We ran DFT-PBE on GaInO₃ (R32) ((101̄0) in-plane biaxial strain of -1.5%) and found that its mean atomic volume is 11.5 A^3/atom. Experimentally, unstrained GaInO3 (P63/mmc) has a volume of 11.42 Å³/atom (diffraction). When V₂SSe₂ (P3̄m1) (P = 1 GPa) is calculated with PBE+D3(BJ), the mean atomic volume is 21.3 A^3/atom. When Ga₃PAs₂ (I4̄m2) is calculated with GFN1-xTB (tight binding), the mean atomic volume is 23.5 A^3/atom. When Ge7Si5 (Cm) (-3.6% biaxial strain in the (001) plane) is calculated with PET-OMat-S (machine-learned potential), the mean atomic volume is 21.1 A^3/atom. When SnCu₂BaSe₄ (Ama2) ((100) in-plane biaxial strain of -2.4%) is calculated with DFT-PBE, the mean atomic volume is 26.6 A^3/atom. In experiments on unstrained SnCu2BaSe4 (Ama2), the volume is 26.37 Å³/atom (298 K, diffraction). We ran DFT-r2SCAN on AlLiO₂ (P3m1) and found that its mean atomic volume is 9.8 A^3/atom. As measured, AlLiO2 (P41212) has a volume of 10.52 Å³/atom (diffraction). We ran MACE-MPA-0+D3(BJ) (machine-learned potential) on ordered Sn₀.₃₇₅Ge₀.₆₂₅ (Pm) and found that its mean atomic volume is 26.7 A^3/atom. When L12 Pt3Zn (Pm-3m) (+1% uniaxial strain along [001]) is calculated with DFT-PBE, the mean atomic volume is 15.2 A^3/atom. In the lab, unstrained Pt3Zn (Pm-3m) shows a volume of 14.75 Å³/atom (diffraction).